Computed values

At the DFT-LDA level, Pd2HgMgO4 [C2/m] shows a calculated density of 8.323 g/cc, an avg. NN distance rNN of 1.941 Å, a lattice parameter a of 12.36 Å, a unit-cell edge length b of 3.049 Å, a unit-cell parameter c of 5.346 Å and a conventional unit cell angle β of 96.51 degrees.
In the lab, unstrained BP (zincblende, F-43m) shows an electron mass of 0.67 m_e (300 K). At the LDA (VWN) level, hexagonal boron monophosphide (BP) [P-6m2, No. 187] (ε_biax = -2% in the (0001) plane) shows an average electron effective mass of 0.29 m_e.
According to GGA-PBEsol, tetragonal LaYAl2O6 [I-42m, No. 121] has an average volume per atom of 10.5 Å³ per atom.
As measured, NbAs (I41md) has a highest zone-centre phonon of 268 cm⁻¹ (at room temperature, by Raman spectroscopy, on a single crystal). At the PET-OMAD-S (machine-learned potential) level, tetragonal niobium monoarsenide (NbAs) [I41md, No. 109] (ε_biax = +2% in the (001) plane) (remark: without LO-TO splitting) shows a top zone-centre optical mode of 258 cm⁻¹.